Computed values

r2SCAN predicts that Au$_2$Cs$_4$PSb (Amm2, #38) has an electron effective mass of 0.47 electron masses. PBEsol gives AlMo$_3$Nb$_2$ (Cmmm, #65) a lowest optical phonon at the zone centre (negative if imaginary) of 120.0 cm⁻¹. HSE06+D3 predicts that Br$_3$Te (Cm, #8) (pressurized to 1.5 GPa) has a lowest optical phonon at the zone centre (negative if imaginary) of 33.85 cm⁻¹. r2SCAN gives MgCd2ZnSe4 (Pm) (at 2 GPa) a calculated band gap of 1.71 eV. PBEsol gives CdSe$_3$TeZn$_3$ (P3m1, #156) (remark: without LO-TO splitting) a highest zone-center phonon of 227 cm⁻¹. r2SCAN gives B5N3PAs (Imm2) (at 4 GPa) a calculated band gap of 0.66 eV. r2SCAN predicts that Ga3B2NAs4 (R3m) has a lattice constant a of 3.592 Å, a lattice constant c of 44.74 Å, a density of 5.426 g/cm³ and a mean distance to the nearest neighbour of 2.096 Å. vdW-DF3-opt2 gives lanthanum disilicate (C2/m, #12) a calculated smallest direct gap of 4.459 eV. PBEsol gives MoNTi (P31m, #157) an elastic constant C33 of 455.9 GPa, an elastic constant C44 of 151.3 GPa, a Poisson's ratio (Hill average) of 0.265, a longitudinal speed of sound in a polycrystal of 8.059 km/s, a transverse speed of sound in a polycrystal of 4.559 km/s and an elastic Debye temperature of 663.0 K. PBEsol+U predicts that CuLi$_5$O$_4$ (C2/m, #12) (biaxially strained by -1.5% in the (100) plane) has an energy relative to the unstrained cell of 2.000 meV/atom and a mean in-plane stress, positive in tension of -2.345 GPa. PBEsol gives LN-type zinc metatitanate a calculated band gap of 2.89 eV. Measurements on ZnTiO3 (R-3) find a band gap of 3.1 eV. WC predicts that GeNiPtSi (Pmm2, #25) has a density of states within about 0.2 eV of the Fermi level of 0.250 states/eV per atom and a mean Fermi velocity of 6.020 10⁵ m/s. PBEsol gives GeSn$_3$Zr$_8$ (P422, #89) a formation energy of -0.57 eV per atom. HSE06 gives C$_3$Sc$_2$Ti$_4$ (C2/m, #12) (with the lattice vectors of Zr$_4$Sc$_2$C$_3$) a lowest optical phonon at the zone centre (negative if imaginary) of 148.4 cm⁻¹. PBEsol gives Al$_2$Cu$_2$S$_2$SeTe (P1, #1) a formation energy of -0.62 eV per atom. LDA gives PdSiZr (Pnma, #62) (remark: doubtful: it includes the strain energy of another functional's geometry) a formation energy of -1.08 eV per atom. r2SCAN predicts that O$_3$Ti (R-3m, #166) has a density of 2.821 g/cm³, a lattice constant a of 5.650 Å and a lattice constant c of 6.123 Å. SG4 gives RbNaNb2O6 (Pm) (on the lattice of KNaNb2O6) a mean electronic relative permittivity of 5.412 and a long-wavelength refractive index (mean over directions) of 2.326. rVV10 predicts that BrGa$_2$I$_3$ (C2, #5) has a formation energy of -0.81 eV per atom. HSE06 gives Ag$_2$CoSn (P6$_3$/mmc, #194) (with the lattice vectors of Mg$_2$CoSn) a calculated band gap of 0.00 eV. r2SCAN predicts that Mn$_3$NPt antiperovskite (remark: not the ground state) has a volume of 12.6 Å³ per atom. As measured, it has a volume of 12.53 Å³/atom (diffraction). HISS predicts that Zr4S7Te (R3m) (on the lattice of Sn4S7Te) has a calculated smallest direct gap of 1.018 eV. PBEsol+D3(BJ) predicts that SnC (Imm2) (on the lattice of GeC) has a density of states within about 0.2 eV of the Fermi level of 0.139 states/eV per atom. MS-PBEl predicts that S$_2$Se$_3$TeTi$_3$ (P3m1, #156) has a density of states within about 0.2 eV of the Fermi level of 0.287 states/eV per atom. SevenNet-0 (machine-learned potential) gives BiSbS2O6F2 (Pm) a formation energy of -1.51 eV per atom. r2SCAN gives Ca4P2ClBr (P2/m) a hole mass (harmonic mean over directions) of 0.788 m_e. rVV10 predicts that HfSn4S6Se4 (P3m1) has a bulk modulus of 36 GPa. HISS gives C$_2$Ge$_2$La$_2$PbSiW$_4$ (I4mm, #107) a density of states within about 0.4 eV of the Fermi level of 0.284 states/eV per atom and an energy of mixing from La2W4SiGe3C2 and La2W4Pb3SiC2 in the I4mm structure of -1.939 meV/atom. r2SCAN predicts that K$_4$Pt$_2$S$_3$Se (C2, #5) has a mean electronic relative permittivity of 5.098 and a long-wavelength refractive index (mean over directions) of 2.258. r2SCAN+D3(BJ) gives GaIn$_3$S$_2$Se$_2$ (R3m, #160) (remark: without LO-TO splitting) a highest zone-center phonon of 292 cm⁻¹. evGW0@r2SCAN predicts that vacancy-ordered double perovskite rubidium hexachlorostannate (Fm-3m, #225) ([001] axis strained uniaxially by -1%) has a calculated smallest direct gap of 5.743 eV. When unstrained Rb2SnCl6 (Fm-3m) is measured, the optical gap is 4.42 eV (powder, diffuse reflectance). PET-OMat-S (machine-learned potential) gives AlInO$_3$ (R-3, #148) a shear modulus (Hill average) of 90.64 GPa, a Young's modulus (Hill average) of 233.3 GPa, an elastic constant C11 of 334.8 GPa, an elastic constant C12 of 140.3 GPa, an elastic constant C13 of 98.68 GPa and an elastic constant C33 of 306.8 GPa.